Q: What does PBE give for MnCdSe2 [#12] (under biaxial strain of +1% in the (010) plane, other dimensions fixed)?
A: The theoretical band gap is 0.34 eV.

Q: What does PBEsol give for GaInO3 [#62]?
A: The E_f is -1.77 eV per atom.

Q: What does PBEsol give for BaSrTi2O6 (BST50) [#123]?
A: The average electron effective mass is 0.55 m_e.

Q: What does PBE give for ordered Sn0.25Si0.75 [#160] (under uniaxial strain of +1.5% in the [0001] direction) (remark: doubtful: the gap is so narrow that the bands may be crossed or inverted)?
A: The theoretical band gap is 0.14 eV.

Q: What does PBE give for InBi [P4/nmm]?
A: The density of states within about 0.2 eV of the Fermi energy is 0.281 states/eV per atom.

Q: What does PBE+D3(BJ) give for Ga2TeSe [P-6m2] (at 3 GPa)?
A: The softest optical mode frequency at q = 0 (negative if unstable) is 33.99 cm-1.

Task: estimate the r2SCAN result for delafossite copper gallium oxide.
Answer: V/N 11.0 Å³ per atom
As measured, it has a volume of 11.32 Å³/atom (diffraction).

Q: What does PBE give for FeRuBi2O6 [#146] ((0001) biaxial strain, ε = +2.4%) (remark: not the ground state)?
A: The V/N is 13.0 Å³ per atom.

Task: estimate the PBEsol result for ScInSi2O7 [C2] (+1.5% shear strain between [010] and [001]).
Answer: theoretical min. direct gap 3.587 eV

Task: estimate the TPSS result for VTaSe5 [#107] (at 4.5 GPa).
Answer: density of states within about 0.2 eV of the Fermi energy 0.610 states/eV per atom and maximum local spin moment 0.000 Bohr magnetons

Task: estimate the PW91 result for CdHgSn2S4 [P3m1] (remark: doubtful: it relaxed to a cell whose proportions differ from the given one's by over 8%).
Answer: density of states within about 0.2 eV of the Fermi energy 0.203 states/eV per atom

Task: estimate the HSE06 result for AcN [P63mc].
Answer: theoretical band gap 0.91 eV

Task: estimate the PBEsol result for Zr2Hf4CS5 [#8].
Answer: V/N 16.2 Å³ per atom

Task: estimate the PBEsol result for an isolated sheet of LaLuTe6 (isotropic in-plane strain of +0.75%) (remark: doubtful).
Answer: density of states within about 0.2 eV of the Fermi energy 0.283 states/eV per atom

Q: What does PBEsol give for HfSiO4 [Cmmm]?
A: The theoretical band gap is 1.80 eV.
In the lab, HfSiO4 (amorphous) shows a band gap of 6.0 eV.

Task: estimate the PBE+D3(BJ) result for VHfS4 [#12] (collinear AFM, moments changing sign from one (001) plane to the next).
Answer: theoretical band gap 0.00 eV

Q: What does HSE06@PBE give for Al2GaInN4 [#8] ((001) biaxial strain, ε = +1.6%)?
A: The theoretical band gap is 2.85 eV.

Task: estimate the SevenNet-l3i5 (machine-learned potential) result for TiAl3 [Imm2].
Answer: V/N 16.3 Å³ per atom

Task: estimate the PBEsol result for ordered Hf0.75Zr0.25O2 [#115] ((100) biaxial strain, ε = +1%).
Answer: V/N 11.1 Å³ per atom

Q: What does CHGNet 0.3.0 (machine-learned potential) give for zinc-blende ZnS [#216] ((001) biaxial strain, ε = +0.5%)?
A: The softest optical mode frequency at q = 0 (negative if unstable) is 228.7 cm-1.

Task: estimate the PBEsol result for IrRu [#187] ((0001) biaxial strain, ε = -2%).
Answer: cell length a 2.654 angstrom, unit cell dimension c 4.355 angstrom, mass density 18.33 g/cc, mean NN distance 2.654 angstrom, shortest Ru nearest-neighbour distance 2.654 angstrom and maximum distance from Ru to its first-shell neighbors 2.663 angstrom

Q: What does r2SCAN give for InCuGeSe4 [#82] (under biaxial strain of +2% in the (001) plane, other dimensions fixed)?
A: The theoretical min. direct gap is 1.011 eV.

Q: What does r2SCAN give for Al2Sn [I4/mmm]?
A: The E_f is 0.25 eV per atom.

Task: estimate the SCAN result for In2Te5 (diindium pentatelluride) [#87].
Answer: hole effective mass mh* harmonically averaged over directions 0.434 m_e